Benchmark for (NH4)2CsCr(O2)4 (I-42m)

### Volume
| source | value | notes |
|---|---|---|
| r2SCAN | 10.22 Å³/atom | calculated |
| experiment | 10.12 Å³/atom | 173 K, diffraction |